Simulation summary

beryllium selenide (BeSe) in P4/nmm, +1% [100] uniaxial strain, lateral dimensions fixed | r²SCAN+D3(BJ) (remark: without LO-TO splitting) | top optical phonon 614 cm⁻¹ [measured: BeSe (F-43m): highest zone-centre phonon = 501 cm⁻¹ (film, Raman scattering)]
SnCu5 in R32 | DFT-PBEsol (remark: without LO-TO splitting) | top optical phonon 236 cm⁻¹
MgB2C2 in Pnnm | DFT-PBEsol (remark: without LO-TO splitting) | top optical phonon 1157 cm⁻¹
AlCdSiN3 in P21, ε_biax = +1.5% in the (100) plane | SevenNet-0 (machine-learned potential) (remark: without LO-TO splitting) | top optical phonon 833 cm⁻¹